First-principles data

## monoclinic InGa2AsP2 (space group C2)
r2SCAN+rVV10 results
calculated bandgap: 1.4 eV

## Nb9C8 (space group P-31m)
DFT-PBEsol results
net magnetic moment μ: 0.0 μB/atom

## RbAsCl6 (space group R-3)
r2SCAN+rVV10 results
net magnetic moment μ: 0.0 μB/atom

## Zr5Sb4 (space group P63/mcm), compare: mixture
RPBE results
V0 (RPBE): 22.81 A^3/atom
RPBE enthalpy of formation ΔHf at 0 K: -0.653 eV/atom

## cubic perovskite CaNiH3, compare: mixture
DFT-PBEsol results
DFT energy gap at the PBEsol level: 0.00 eV

## Ti2BC (space group Cmcm)
DFT-r2SCAN results
net magnetic moment μ: 0.0 μB/atom

## orthorhombic Ba4NiPtAu2 (space group Pmm2)
anisotropic Eliashberg theory in r2SCAN results
superconducting transition temperature from anisotropic Eliashberg theory with the r2SCAN functional: 0.0 K

## monoclinic Tl2Sb2TeSe3 (space group Cm)
DFT-r2SCAN results
ΔHf: -0.3 eV/atom

## tetragonal Cs4PdGa5 (space group I4mm)
DFT-r2SCAN results
ΔHf: -0.2 eV/atom

## cubic ZrIrBi (space group F-43m)
r2SCAN+rVV10, averaged at 300 K results
average effective mass of holes: 0.55 m_e

## orthorhombic RbTlCrO4 (space group Pnma)
r2SCAN+rVV10 results
calculated density: 5.53 g cm⁻³
decomposition energy ΔEd (compound minus competing phases): 1 meV per atom
atomisation energy per atom: 4.49 eV/atom

## monoclinic LiInGeS4 (space group Pc)
r2SCAN+rVV10 results
net magnetic moment μ: 0.0 μB/atom

## trigonal Bi2InAlSe5 (space group P3m1)
optB86b-vdW results
calculated density: 6.59 g cm⁻³
decomposition energy ΔEd (compound minus competing phases): 89 meV per atom

## orthorhombic HfTiCl4 (space group Pmmn)
r2SCAN+D4 results
net magnetic moment μ: 0.0 μB/atom

## RbGaH4 (space group I41/amd)
DFT-HSE06 results
calculated minimum direct energy gap: 5.76 eV

## trigonal KSmCu2As2 (space group P-3m1), temperature: 300
Boltzmann equation in PET-OMat, on a structure that the potential relaxed and DFT didn't results
isotropic average of the lattice thermal conductivity κl at 300 K from MLP-based BTE calculations: 3.46 W/mK
phonon thermal conductivity in the direction of highest conductivity at 300 K from Boltzmann transport calculations with an ML potential: 4.71 W/mK
lattice thermal conductivity along the least conductive direction at 300 K (BTE, machine-learned potential): 0.96 W/mK
max/min LTC anisotropy at 300 K (MLIP-BTE): 4.89
isotopically pure mean κL at 300 K (MLIP, BTE): 3.51 W/mK
mean relative phonon linewidth at 300 K (BTE, machine-learning potential): 1.8 %

## PbPd(CO3)2 (space group P-1)
DFT-r2SCAN results
average volume per atom: 14 A^3/atom

## trigonal BiPdTe (space group P-3m1)
r2SCAN+rVV10 results
calculated density: 9.61 g cm⁻³
atomisation energy per atom: 3.44 eV/atom
density of states at the Fermi level: 0.417 per eV per atom
measured: BiPdTe (michenerite, P213): density 10 g/cm³

## Ba2AlSi3 (space group Cm)
optB86b-vdW results
net magnetic moment μ: 0.0 μB/atom

## rhombohedral SrPbS2 (space group R-3m)
DFT-r2SCAN results
average volume per atom: 27 A^3/atom

## hexagonal BaCu2Si (space group P6_3/mmc)
r2SCAN+rVV10 results
ΔHf: -0.3 eV/atom

## rhombohedral Sc2In6SnC (space group R-3m)
DFT-r2SCAN results
average volume per atom: 23 A^3/atom

## triclinic Tl2TiO3 (space group P-1)
DFT-r2SCAN results
calculated density: 7.29 g cm⁻³
decomposition energy ΔEd (compound minus competing phases): 33 meV per atom
atomisation energy per atom: 4.94 eV/atom

## cubic MgIr2Si (space group Fm-3m)
DFT-r2SCAN results
electrical resistivity at 300 K: 6 uOhm cm

## NaSH (space group Imm2)
r2SCAN+rVV10 results
calculated density: 1.83 g cm⁻³
decomposition energy ΔEd (compound minus competing phases): 26 meV per atom
atomisation energy per atom: 2.98 eV/atom
measured: NaSH (R-3m): density 1.79 g/cm³ (given as specific gravity)

## spinel ZnFe2O4 (space group Fd-3m)
r2SCAN+U results
largest atomic magnetic moment: 4.01 Bohr magnetons
μ0M: 0.00 T
lowest energy among non-FM spin configurations, referenced to FM: -6 meV per magnetic atom
measured: ordered moment 3 μB (single crystal, for Fe, 6 K, single-crystal neutron diffraction); ZnFe2O4 (spinel, Fd-3m): saturation magnetisation 0.088 T (film, nanostructure, sputtered, annealed 500 C in air, nanocrystalline, residual cation disorder, field in plane)

## CaPb2F6 (space group P-3m1)
DFT-HSE06 results
calculated minimum direct energy gap: 6.15 eV

## Au4SnSb3 (space group Imm2)
DFT-r2SCAN results
calculated density: 11.18 g cm⁻³
decomposition energy ΔEd (compound minus competing phases): 39 meV per atom
atomisation energy per atom: 3.10 eV/atom
density of states at the Fermi level: 0.37 per eV per atom

## cubic ThRuBi (space group F-43m)
isotropic Eliashberg theory in PBEsol results
Tc (isotropic Migdal–Eliashberg): 15.7 K

## tetragonal KSrBi (space group P4/nmm)
DFT-HSE06 results
calculated minimum direct energy gap: 1.27 eV
calculated band gap including spin-orbit coupling: 0.80 eV

## Ba2Zn3Se (space group R-3m)
r2SCAN+rVV10 results
calculated density: 4.99 g cm⁻³
decomposition energy ΔEd (compound minus competing phases): 122 meV per atom
atomisation energy per atom: 2.87 eV/atom
density of states at the Fermi level: 0.26 per eV per atom

## rhombohedral Pd2PtH2 (space group R3m)
DFT-PBEsol results
calculated density: 13.58 g cm⁻³
density of states at the Fermi level: 0.318 per eV per atom